Computed values

lonsdaleite germanium by DFT-PBEsol -> mean atomic volume 23.0 A^3/atom [observed: Ge (Fd-3m): volume = 22.64 Å³/atom (298 K, diffraction)]
Pb2Sn2TeSSe2 (P4/mmm), 1 + 1 superlattice by PET-OMat-S (machine-learned potential) -> mean atomic volume 29.6 A^3/atom
CuAu-ordered Al₀.₅Ga₀.₅N (#115), periodic 1/1 multilayer by PET-OMAD-S (machine-learned potential) -> mean atomic volume 10.9 A^3/atom
Al₂GaP₃ (#156) by MACE-MPA-0 (machine-learned potential) -> mean atomic volume 20.8 A^3/atom
molybdenum mononitride (#194) by DFT-PBE -> mean atomic volume 10.1 A^3/atom [observed: MoN (P63mc): volume = 10.01 Å³/atom (diffraction)]
gold by PET-OMAD-S (machine-learned potential) -> mean atomic volume 16.9 A^3/atom [observed: volume = 16.88 Å³/atom (293 K, diffraction)]
Zn₄Se₂TeS (#6), periodic 2/2 multilayer by Stillinger-Weber (force field) -> mean atomic volume 23.5 A^3/atom
WMoS4 (P-6m2) by PET-OMat-S+D3(BJ) (machine-learned potential) -> mean atomic volume 17.6 A^3/atom
ScVAlAs (#6) by PET-MAD-S 1.6 (machine-learned potential) -> mean atomic volume 16.6 A^3/atom
Sc2TaNbAuAg (Cm), 2 + 2 superlattice by SevenNet-0 (machine-learned potential) -> mean atomic volume 19.6 A^3/atom
Mg₃Sn₃S₄Se₂ (#10), periodic 1/1 multilayer by DFT-PBE -> mean atomic volume 22.7 A^3/atom
CaLa (#129), periodic 2/2 multilayer by PBE+D3 -> mean atomic volume 38.0 A^3/atom